Simulation summary

Crystal & Symmetry & System & Theory & Calculated electronic band gap [eV] & measured \\
\hline
Al$_{6}$C$_{3}$SeS$_{2}$(10$\bar{1}$0) slab & P31m & film 15.5 angstroms in thickness & HSEsol & 2.25 & - \\
GaAl$_{2}$P$_{3}$(100) slab & I$\bar{4}$m2 & film 5.8 angstroms in thickness & DFT (PBEsol) & 0.38 & - \\
AgAl(10$\bar{1}$1) slab & R$\bar{3}$m & film 10.2 angstroms in thickness & DFT (PBEsol) & 0.00 & - \\
zinc blende germanium carbide & F$\bar{4}$3m & - & GW (G₀W₀@PBE) & 2.23 & - \\
boron nitride & P$\bar{6}$m2 & - & hybrid DFT (HSE06) & 5.70 & optical gap = 6.04 eV (deep-UV cryogenic micro-photoluminescence of the exciton) \\
cesium hexaiodozirconate(111) slab & Fm$\bar{3}$m & film 6.7 angstroms in thickness & HSE06@PBE & 3.27 & - \\
diantimony tritelluride & Pnma & freestanding sheet, 2-layer stack & MS2 & 0.55 & bulk Sb2Te3 (tetradymite, R-3m): band gap = 0.3 eV (298 K) \\
alpha-quartz SiO2 & P3121 & (0001) surface, 9.2 Å film & HSEsol & 5.31 & bulk SiO2 (quartz, P3121): band gap = 9.0 eV (approximate) \\
scheelite-type lead tungsten oxide(001) slab & I4$_{1}$/a & film 9.2 angstroms in thickness & DFT (PBE) & 3.33 & bulk PbWO4 (scheelite, I41/a): band gap = 3.9 eV \\
SiSn(110) slab & F$\bar{4}$3m & H-terminated 6.4 Å slab & LAK & 1.98 & - \\
Zr$_{3}$NbTi$_{4}$Si$_{8}$ & Pmm2 & - & LDA (VWN) & 0.00 & - \\
orthorhombic germanium(II) selenide & - & - & HSE06@PBE & 1.15 & band gap = 1.08 eV (powder, optical reflectance) \\